| Compound | Space group | Case | Functional | Remark | Result | measured |
|---|---|---|---|---|---|---|
| BaNiO2 | - | (100) slab, with a thickness of about 14 Å | r2SCAN | - | conduction band minimum below the vacuum level 2.96 eV | - |
| (101)-oriented Tl2MnCl2Br4 surface | I4/mmm | 22.8 Å thin film | HSE06 | - | magnetic moment per atom 0.33 μB per atom | - |
| GdYSc2O6 | Pmn21 | - | PBEsol | - | Y–neighbour distance averaged over the 8 closest atoms 2.470 angstrom | - |
| diiron silicide (Fe2Si) | P-62m | Co at the Fe position (CoFe) (13-fold site), on 1 of 18 sublattice sites | PET-OMat-S (machine-learned potential) | - | substitution energy 0.03 eV | - |
| PtPdNi4 | F-43m | - | r2SCAN | - | electronic DOS in a window of about ±0.4 eV centered on the Fermi energy 1.353 states/eV per atom; near-E_F spin polarization -74.42 %; largest atomic spin magnetic moment 0.779 μB | - |
| SnGe5Si8 | Imm2 | As at the Ge position (AsGe) (site 3 of 5), on 1 of 10 sublattice sites | PET-MAD-S 1.6 (machine-learned potential) | - | substitution energy 0.40 eV | - |
| AgCuIn2Te4 | I-42m | Zn at the Ag position (ZnAg), on 1 of 4 sublattice sites | HSE06 | - | calculated max. energy gap near E_F 0.602 eV; calculated highest occupied to lowest unoccupied eigenvalue gap 0.000 eV | - |
| Hf4ZrC5 | I4/mmm | neutral H in an interstitial position (H(i)), 50-site supercell | r2SCAN | - | maximum host-atom displacement 0.093 angstrom | - |
| Ti4Co7Ge3Si3 | R3m | Ni at the Co position (NiCo) (12-fold site), on 1 of 14 sublattice sites | PBEsol | - | substitution energy 0.14 eV | - |
| beta1-trinickel silicide | - | Ru at the Ni position (RuNi), on 1 of 24 sublattice sites | HSE06 | - | electronic DOS in a window of about ±0.4 eV centered on the Fermi energy 0.452 states/eV per atom | - |
| Pt3Ni4 | R-3m | - | PBEsol | - | elastic constant C13 156.1 GPa; elastic constant C33 377.1 GPa; elastic constant C44 51.73 GPa; largest atomic spin magnetic moment 0.705 μB; Poisson's ratio (Voigt–Reuss–Hill average) 0.347; v_L (polycrystal) 4.855 km s⁻¹ | - |
| (010)-oriented double perovskite Ca2FeOsO6 surface | P2_1/c | 11.0 Å thin film | PBEsol | doubtful | largest atomic spin magnetic moment 3.421 μB | - |
| cobalt(II) chromate (CoCrO4) | Cmcm | (110) slab, 13.4 Å thin film | r2SCAN | doubtful: the cell isn't fully relaxed | conduction band minimum below the vacuum level 4.51 eV | - |
| (10-10)-oriented URhIn surface | P-62m | 6.2 Å thin film | PBEsol+SOC | doubtful: differences from other cells or methods may come from unequal k-meshes, smearings or other settings | magnetic moment per atom 0.61 μB per atom | - |
| Y2PTe | P63/mmc | (11-20) surface, 8.1 Å film | LDA | - | electronic DOS in a window of about ±0.2 eV centered on the Fermi energy 0.516 states/eV per atom | - |
| LuSi2NbO8 | I-4 | - | DSH | - | calculated max. energy gap near E_F 5.350 eV; calculated highest occupied to lowest unoccupied eigenvalue gap 5.350 eV | - |
| Zr4N3 | Cmmm | - | PBEsol | - | mean atomic volume 13.5 A^3/atom | - |
| (110)-oriented MgScRhZn surface | F-43m | 9.0 Å thin film | LDA | - | calculated band gap 0.00 eV | - |
| calcium metagermanate (CaGeO3) | C2/c | - | r2SCAN | - | mean atomic volume 13.4 A^3/atom | CaGeO3 (Pnma): volume = 10.32 Å³/atom (diffraction) |
| PtPd2Ni5Si4 | Pm | Ga at the Si position (GaSi) (next to 5 Ni, 2 Pd and 2 Pt), on 1 of 8 sublattice sites | r2SCAN | - | electronic DOS in a window of about ±0.4 eV centered on the Fermi energy 0.276 states/eV per atom | - |
| Sc3TiN4 | Pm-3m | Cd at the Sc position (CdSc), doped with 16.7% cadmium | r2SCAN | - | electronic DOS in a window of about ±0.4 eV centered on the Fermi energy 0.169 states/eV per atom | - |
| stannous bromide (SnBr2) | P6_3/m | - | LDA | - | calculated lowest direct band-gap energy E_dir 2.415 eV | SnBr2 (Pnma): band gap = 3.5 eV (single crystal, 300 K, optical absorption) |
| Sc4Zn3Si | R-3m | neutral Zn vacancy (VZn) (next to 8 Sc and 6 Zn), vs. pure elements, 32 atoms/cell | PBEsol | - | E_f 2.02 eV | - |
| YInO3 | Pnma | (001) surface, 5.5 Å film | PBEsol | - | IP 5.99 eV | - |